DFT results

## ScIn3S6 [I41/amd]
r²SCAN+rVV10 results
volume per atom: 23.4 Å^3/atom

## CaMo2O4 [Fd-3m]
PBEsol+DMFT at 600 K results
magnetic-ion contribution to the states at the poorer edge of the DMFT gap (0 if there is no gap or a wide band sets it): 83 %

## Nb3Te2 [I4/mmm]
linear response in r²SCAN results
EPC constant λ calculated with r2SCAN: 0.51

## Zn3Hf2(100) slab [Cmcm]
r²SCAN results
workfunction: 3.72 eV

## Sc3Ni2Zn3 [Cmcm]
r²SCAN results
modulus of elasticity in shear: 20 GPa
Young's modulus: 55 GPa

## calcium titanate-type Al2MgO4
r²SCAN results
formation energy per atom: -3.16 eV/atom
expt.: Al2MgO4 (spinel, Fd-3m): formation enthalpy = -2303.6 kJ/mol (298 K)

## BaAs2P(110) slab [C2/m]
r²SCAN+rVV10 results
surface formation energy: 0.57 J/m²

## ZnFeC2O6 [R-3]
r²SCAN+U results
mass density: 4.19 g/cc
energy relative to competing phases: 0 meV atom⁻¹

## AuLaO2 [P63/mmc]
r²SCAN results
mass density: 7.88 g/cc
energy relative to competing phases: 62 meV atom⁻¹
E_coh: 5.63 eV/atom

## PbSb2O6-type SrSb2O6 [P-31m]
r²SCANh results
volume per atom: 14.4 Å^3/atom
expt.: volume = 14.35 Å³/atom (294 K, diffraction)

## AlMg2AgSe4 [I-42m]
G0W0@HSE06 with spin-orbit coupling results
signed inversion gap at the G0W0 level (negative when bands are inverted): 3.65 eV
class margin from G₀W₀ quasiparticle energies: 3.65 eV

## Co4Fe5Ge [C2/m]
r²SCAN+DMFT at 600 K with a fixed double counting, paramagnetic results
charge gap of the paramagnetic DMFT solution: 0.0 eV
largest unscreened (instantaneous) local moment along one axis within DMFT: 2.68 μ_B
largest dynamically screened local magnetic moment along a single axis in the paramagnetic phase (DMFT): 2.42 μ_B

## SnS2 [R-3m]
r²SCAN+rVV10 results
modulus of elasticity in shear: 23 GPa
Young's modulus: 57 GPa

## Ga5Co6Fe [Cmmm]
r²SCAN results
formation energy per atom: -0.19 eV/atom

## Co2HfB2 [I4/mmm]
r²SCAN results
compression modulus: 262 GPa

## TiCa2O4 [I4/mmm]
r²SCAN results
largest atomic magnetic moment: 0.33 μ_B
spontaneous magnetization: 0.00 T
magnitude of the spin polarisation P at the Fermi energy: 100 %
magnetic energy difference ΔE = E_other − EFM (lowest-energy other order): 29 meV per magnetic atom

## Pd4Zr3Sb4 [I-42m]
r²SCANh results
formation energy per atom: -0.91 eV/atom

## Na3InZrSiO12P2 [Cc]
r²SCAN results
volume per atom: 13.6 Å^3/atom

## MgB4 [Pnma]
GGA-PBEsol results
compression modulus: 162 GPa

## SnCu2Th [P63/mmc]
r²SCAN results
total magnetic moment per atom: 0.00 Bohr magnetons per atom

## SiO2 [C2/m]
r²SCAN results
compression modulus: 38 GPa
expt.: SiO2 (amorphous, fused silica): bulk modulus = 38 GPa

## Mn7Ti5 [P-3m1]
r²SCAN results
volume per atom: 14.3 Å^3/atom

## SbAsSe3 [Pnma], light: sun, lifetime: 1, gap: HSE06, bands: semilocal
HSE06, with r²SCAN's spin-orbit correction results
calculated energy gap of the cell's light-absorbing material: 0.94 eV

## AlGaAsP(01-18) slab [R3m]
r²SCAN results
surface formation energy: 0.87 J/m²